r2SCAN+rVV10 predicts that trigonal CuI₃Pb (P3m1) has a formation energy of -0.47 eV/atom. r2SCAN predicts that trigonal As₂Na₂Th (P-3m1) has a net magnetic moment of 0.00 μB/atom. r2SCAN predicts that orthorhombic Ga₂LaNi (Cmcm) has a density of 7.09 g/cm³, an energy above competing phases of 8 meV/atom, a cohesive energy of 4.23 eV/atom and a states at Fermi level of 0.76 per eV per atom. r2SCAN gives rhombohedral CCaF₄Sm₂ (R-3m) a mean surface energy of the equilibrium shape of 0.59 J/m², a share of the equilibrium shape on its main form of face of 57 %, a flatness of the equilibrium shape of 1.83, an elongation of the equilibrium shape of 1, a sphericity of the equilibrium shape of 0.80 and a formation energy of a 5 nm particle of -3.148 eV per atom. r2SCAN predicts that tetragonal LaReSi (P4/nmm) has a volume of 21.6 Å³/atom. PET-MAD predicts that ZrNiAl-type HfPRu(11-21) has a transition-state energy for splitting N2 by a learned potential, which relaxed the structures of -0.32 eV, an adsorption energy of whole N2 by a learned potential, which relaxed the structures of -0.80 eV and an energy of N2's fragments side by side by a learned potential, which relaxed the structures of -2.18 eV. r2SCAN, with faces that a learned potential relaxed and DFT didn't predicts that tetragonal NdNiSb (P4/nmm) (face: (0 0 1)) has a formation energy of a 5 nm particle, from slabs that a learned potential relaxed and DFT didn't of -0.667 eV per atom. r2SCAN gives hexagonal Ba₂BrNi₂ (P-6m2) (remark: the magnetic order is undecided) a net magnetic moment of 0.11 μB/atom. HSE06 gives α-tungstic oxide (P4/ncc) a calculated least direct gap of 2.37 eV. In experiments on WO3 (P21/c), the smallest direct gap is 3.5 eV (direct optical gap, photoelectrochemical). r2SCAN predicts that hexagonal AlBa₃F₅Sn (P6₃mc) has a formation energy of -3.19 eV/atom. r2SCAN gives monoclinic Ca₂NbO₆Sc (P2₁/c) a net magnetic moment of 0.00 μB/atom. r2SCAN gives Ti10Al3Ge3 (P-62m) a volume of 16.5 Å³/atom. HSE (25% exact exchange, 33% in cubic BN) defect energies in mass action gives Be-doped BAs (10^19.51 cm⁻³) grown at 800 °C with an anion share of 1 a log10 of the holes per cm³ of 19.51 and a supersaturation of 0.363 eV. r2SCAN+rVV10, against HSE06's band edges gives a Se dopant on a Br site in orthorhombic Br₃InMg (Pnma) a defect's acceptor level, above the valence-band top of 1.15 eV and a defect's deepest level, from the nearer band edge of 1.15 eV. r2SCAN+rVV10 predicts that orthorhombic boron thiophosphate (BPS₄) (I222) has a volume of 21.7 Å³/atom. In the lab, BPS4 (I222) shows a volume of 22.15 Å³/atom (diffraction). r2SCAN gives tetragonal Ge₂LaNiSn (I4mm) a volume of 20.6 Å³/atom. an estimate of Eu²⁺'s light (r2SCAN+U ΔSCF and a learned potential's force constants, scaled to measurement) gives orthorhombic KPSr (Pnma) an estimated energy of Eu²⁺'s 5d-4f emission of 1.92 eV. Our DFT code (r2SCAN) gives Si with 25% Ge, doped with 10^20 cm⁻³ Al, grown at 600 °C with 10^−1 bar of hydrogen, annealed at 300 °C a log10 of the holes per cm³ of 20.00, an acceptor level of 0.0268 eV and a supersaturation of 0.290 eV. VASP (LAK) predicts that InP/Ge with a cation-terminated interface and Sn–Al pairs at +1.8% strain (remark: positive if it keeps its carrier in the second material) has a valence band offset of 1.15 eV and a conduction band offset of 0.167 eV. Our DFT code (r2SCAN) predicts that Si, doped with 10^18.65 cm⁻³ B and 10^19.1 cm⁻³ Sn, grown at 1150 °C has a log10 of the holes per cm³ of 18.65, a log10 of the solubility per cm³ of 20.08 and a supersaturation of -0.316 eV. Our DFT code (r2SCAN) predicts that GaAs, doped with 10^18.5 cm⁻³ Zn, grown at 900 °C with anion share 0.7 (remark: in holes, at the solubility limit) has a log10 of the doping limit per cm³ of 20.75. r2SCAN gives monoclinic AuO (C2/m) a formation energy of -0.08 eV/atom. Our DFT code (PBEsol) gives Si: the Si(001) surface with 1 C, 2 Cl and 1 Si added, structure 94ec40 an energy from the start of -1.90 eV. r2SCAN gives tetragonal Ba₂Na₂O₁₀Ta₃ (I4/mmm) a formation energy of -3.00 eV/atom.